{"formula": "double perovskite cesium sodium bismuth chloride", "xc": "B3LYP", "volume [Å³/atom]": 34.5, "experiment": "volume 31.87 Å³/atom (298 K, diffraction)"}
{"formula": "Sc5Ge3", "sg": "P63/mcm", "xc": "r2SCAN", "formation energy [eV/atom]": -0.92}
{"formula": "CoP2", "sg": "P21/c", "xc": "optB88-vdW", "formation energy [eV/atom]": -0.55}
{"formula": "orthorhombic calcium hydride", "xc": "SCAN", "formation energy [eV/atom]": -0.68, "experiment": "formation enthalpy -183 kJ/mol"}
{"formula": "rock-salt TaC", "sg": "Fm-3m", "xc": "optB88-vdW", "formation energy [eV/atom]": -0.65, "experiment": "formation enthalpy -144.1 kJ/mol, or -0.7467 eV/atom (compiled thermochemical value)"}
{"formula": "CuAl2-type diiron boride", "xc": "BEEF-vdW", "volume [Å³/atom]": 9.2, "experiment": "volume 9.24 Å³/atom (diffraction)"}
{"formula": "InSb2Se4Br", "sg": "C2/m", "xc": "HSE06+D3", "computed band gap [eV]": 1.54, "experiment": "band gap 1.35 eV (UV-vis diffuse reflectance)"}
{"formula": "CsCl-type thallium bromide", "case": "r2SCAN+rVV10 optimized structure", "xc": "G0W0@r2SCAN", "computed least direct gap [eV]": 3.27, "experiment": "smallest direct gap 3.02 eV (CsCl structure, 4.2 K, X6+ to X6-)"}
{"formula": "B1 barium selenide", "xc": "r2SCAN+D4", "formation energy [eV/atom]": -2.39, "experiment": "formation enthalpy -364 kJ/mol (cubic)"}
{"formula": "cubic Laves phase GdRh2", "xc": "LAK", "volume [Å³/atom]": 18.7}
{"formula": "CaZn2N2", "sg": "P-3m1", "xc": "r2SCAN+D4", "computed band gap [eV]": 1.18, "experiment": "band gap 1.8 eV (trigonal P-3m1, powder, 300 K, diffuse reflectance)"}
{"formula": "CeCo3B2", "sg": "P6/mmm", "xc": "r2SCAN+D3", "longitudinal speed of sound [km/s]": 6.68, "transverse speed of sound [km/s]": 3.89, "Debye temperature [K]": 579, "experiment": "Debye temperature 278 K (calorimetric, specific heat)"}
{"formula": "potassium lead chloride (KPb2Cl5)", "sg": "P2_1/c", "xc": "RPBE", "computed least direct gap [eV]": 3.63, "experiment": "band gap 4.79 eV (monoclinic)"}
{"formula": "Cs2CdGe3S8", "sg": "P2_12_12_1", "xc": "r2SCAN+D4", "computed least direct gap [eV]": 2.75, "experiment": "band gap 3.38 eV (orthorhombic)"}
{"formula": "calomel (mercurous chloride)", "xc": "HSE06", "remark": "the highest polar mode's", "TO phonon at Γ [cm⁻¹]": 254}
{"formula": "rhombohedral boron carbide", "sg": "R-3m", "case": "geometry: r2SCAN", "xc": "PBE0", "computed least direct gap [eV]": 3.28, "experiment": "band gap 2.0 eV (icosahedral)"}
{"formula": "black orthorhombic cesium lead iodide", "xc": "r2SCAN", "lattice constant a [Å]": 9.073, "lattice constant b [Å]": 12.584, "lattice constant c [Å]": 8.573, "experiment": "a = 10.434, b = 4.79, c = 17.761 Å (293 K, diffraction, on the paper's own axes)"}
{"formula": "parawollastonite-type cadmium metasilicate", "xc": "vdW-DF2", "computed least direct gap [eV]": 2.39, "experiment": "band gap 5.1 eV (powder, 10 K, synchrotron UV-VUV luminescence excitation edge)"}
{"formula": "iridium disulfide (IrS2)", "sg": "Pnma", "xc": "revPBE", "volume [Å³/atom]": 17.4, "experiment": "volume 16.54 Å³/atom (diffraction)"}
{"formula": "NaIn(TeO3)2", "sg": "Pbca", "case": "geometry: r2SCAN", "xc": "G0W0@r2SCAN, plus r2SCAN's shift by spin-orbit coupling", "computed least direct gap [eV]": 5.07}
{"formula": "lanthanum copper oxytelluride (LaCuOTe)", "sg": "P4/nmm", "xc": "vdW-DF2", "formation energy [eV/atom]": -2.02}
{"formula": "CaAl2Si2O7(OH)2·H2O", "sg": "Cmcm", "xc": "HSE06+D3", "computed least direct gap [eV]": 7.36}
{"formula": "arsenic triiodide (AsI3)", "sg": "R-3", "xc": "B3LYP", "remark": "it relaxed far from the starting structure", "volume [Å³/atom]": 83.3, "experiment": "volume 40.19 Å³/atom (diffraction)"}
{"formula": "alpha-nickel(II) sulfide", "sg": "P6_3/mmc", "xc": "LAK", "spin moment of Ni [μB]": 1.41, "experiment": "ordered moment 1.7 μB (NiAs type, for Ni, low-temperature phase, approximate)"}
{"formula": "Bi2Ga4O9", "sg": "Pbam", "xc": "rev-vdW-DF2", "bulk modulus [GPa]": 92, "experiment": "bulk modulus 102 GPa (synchrotron powder XRD in diamond anvil cell)"}
{"formula": "D022 vanadium trialuminide", "xc": "PBE+D3", "net magnetic moment [μB/atom]": 0.00}
{"formula": "CaTe2O5", "sg": "P21/c", "xc": "r2SCANh", "formation energy [eV/atom]": -1.74}
{"formula": "cubic silicon pyrophosphate", "sg": "Pa-3", "xc": "r2SCAN+rVV10", "computed least direct gap [eV]": 6.64}
{"formula": "A15 Nb3Sn", "sg": "Pm-3n", "xc": "optB86b-vdW", "net magnetic moment [μB/atom]": 0.00}
{"formula": "zinc-blende AlAs", "sg": "F-43m", "xc": "optB86b-vdW", "TO phonon at Γ [cm⁻¹]": 351, "experiment": "zone-centre TO phonon 364 cm⁻¹ (300 K)"}
{"formula": "AgBiP2Se6", "sg": "R-3", "xc": "BLYP", "remark": "it relaxed far from the starting structure", "lattice constant a [Å]": 6.961, "lattice constant c [Å]": 76.756, "experiment": "a = 6.652, c = 39.615 Å (single crystal, 298 K, single-crystal X-ray diffraction)"}
{"formula": "cubic zirconia", "sg": "Fm-3m", "xc": "vdW-DF2", "remark": "without LO-TO splitting", "highest zone-center phonon frequency [cm-1]": 536, "experiment": "ZrO2 (monoclinic, P21/c): highest zone-centre phonon 753 cm⁻¹ (powder, Raman spectroscopy)"}